Task: estimate the AM05 result for Li2BiCl5 (#87).
Answer: lowest zone-center optical phonon frequency (negative if imaginary) -131.3 1/cm

As measured, GeO2 (P42/mnm) has an electronic permittivity of 4.1 (in the basal plane).
Task: estimate the DFT-PBEsol result for alpha-quartz germanium oxide (#154).
Answer: lowest zone-center optical phonon frequency (negative if imaginary) 120.4 1/cm and mean electronic dielectric constant ε_∞ 3.176

Q: What does B3LYP+D3(BJ)-ATM give for In4Sb3P (P-43m) (+1.5% uniaxial strain along [110])?
A: The calculated direct gap E_g,dir is 0.645 eV.

Q: What does HSE06+D3(BJ) give for Cd4SeTe3 (#156)?
A: The calculated bandgap energy is 1.26 eV.

As measured, BaTiO3 (R3m) has a volume of 12.83 Å³/atom (diffraction).
Task: estimate the DFT-PBEsol result for rhombohedral barium titanium oxide.
Answer: mean atomic volume 12.8 Å3/atom

Task: estimate the DFT (r2SCAN) result for ZrTa2Si6 (#21) (-0.8% (010) biaxial strain).
Answer: distance from zirconium to the furthest atom in its first coordination sphere 2.888 angstrom and strain component in the direction normal to (010) 0.272 %

Task: estimate the DFT (LDA) result for Hg7SeSTe5 (Cm) (+0.75% biaxial strain in the (001) plane).
Answer: E(ε) − E(0) 0.835 meV/atom and average of the two in-plane principal stresses (tension taken as positive) 0.581 GPa

Task: estimate the DFT-PBEsol result for Ba3HfSn2O9 (#123) (uniaxially strained by +0.5% along [110]).
Answer: strain averaged over the two transverse directions -0.121 %

Task: estimate the DFT-PBE result for TiSiC2 (#8) (+2.4% (001) biaxial strain).
Answer: calculated bandgap energy 0.94 eV

Q: What does PBE+U give for SrV4O8 (C2/m)?
A: The mean atomic volume is 14.4 Å3/atom.

Q: What does GW (G₀W₀@PBE) give for SnSi5 (Imm2) (-1% biaxial strain in the (001) plane)?
A: The calculated bandgap energy is 0.69 eV.

Task: estimate the DFT-PBEsol result for TiMoH (#38) (-1.6% (001) biaxial strain).
Answer: distance from hydrogen to the furthest atom in its first coordination sphere 1.821 angstrom and strain component in the direction normal to (001) 1.321 %

Experiment gives GeS (amorphous) a density of 3.31 g/cm³ (freshly precipitated powder).
Q: What does DFT-PBE give for GeS (R3m)?
A: The ρ is 4.140 g/cm³, the average nearest-neighbor distance is 2.554 angstrom, the lattice parameter a is 3.809 angstrom and the average distance from the S site to its 3 nearest neighbors is 2.554 angstrom.

Q: What does EAM (force field) give for Pt2Co3Ni3 (#99)?
A: The G_Hill is 60.87 GPa, the aggregate Young's modulus Y (VRH) is 165.8 GPa, the single-crystal elastic constant C11 is 243.3 GPa, the single-crystal elastic constant C12 is 179.6 GPa, the single-crystal elastic constant C13 is 179.4 GPa and the single-crystal elastic constant C33 is 242.2 GPa.

Task: estimate the DFT (LDA) result for a sheet of PbSe.
Answer: ionization energy 4.58 eV

Q: What does SevenNet-l3i5 (machine-learned potential) give for T2-W5B2Si?
A: The lowest zone-center optical phonon frequency (negative if imaginary) is 86.64 1/cm.

Experiment gives PbTiO3 (P4mm) a Debye temperature of 337 K (polycrystal, calorimetric, specific heat).
Task: estimate the MACE-MPA-0 (machine-learned potential) result for cubic perovskite lead titanium oxide (starting symmetry: Pmmm).
Answer: Debye temperature (elastic) 476.1 K

Task: estimate the PET-OMat-S (machine-learned potential) result for Mn2S3 (dimanganese trisulfide) (#167) (remark: not the ground state).
Answer: mean atomic volume 15.3 Å3/atom

Q: What does SevenNet-l3i5 (machine-learned potential) give for FeMn3Si4 (R3)?
A: The mean atomic volume is 11.4 Å3/atom.

Task: estimate the rev-vdW-DF2 result for Si2SeCTe5 (#156) (P = 1 GPa).
Answer: lattice parameter a 3.924 angstrom, unit cell dimension c 16.19 angstrom, ρ 6.038 g/cm³, average nearest-neighbor distance 2.716 angstrom, shortest bond length from Te to its first coordination sphere 2.475 angstrom and distance from tellurium to the furthest atom in its first coordination sphere 3.003 angstrom

Task: estimate the SevenNet-0 (machine-learned potential) result for Mn2AuZn (#123) (uniaxial strain ∥ [110]: +2.25%, transverse dimensions constant) (remark: not the ground state).
Answer: E(ε) − E(0) 3.195 meV/atom and uniaxial stress σ (positive in tension) 2.828 GPa

Task: estimate the DFT-PBEsol result for NbP (Fm-3m).
Answer: heat of formation -0.69 eV atom⁻¹

Task: estimate the DFT-PBE result for Co3NiSi8 (#12) (uniaxially strained by -2.4% along [001]).
Answer: electronic density of states near the Fermi level (within about 0.4 eV) 0.278 states/eV per atom, E(ε) − E(0) 4.596 meV/atom and uniaxial stress σ (positive in tension) -4.761 GPa

Task: estimate the DFT-PBE result for Hf3Zr2C2N3 (Cm) (+1.5% biaxial strain in the (100) plane).
Answer: lattice parameter a 10.76 angstrom, b 3.307 angstrom, unit cell dimension c 8.110 angstrom, ρ 10.42 g/cm³, average nearest-neighbor distance 2.287 angstrom and shortest bond length from Zr to its first coordination sphere 2.307 angstrom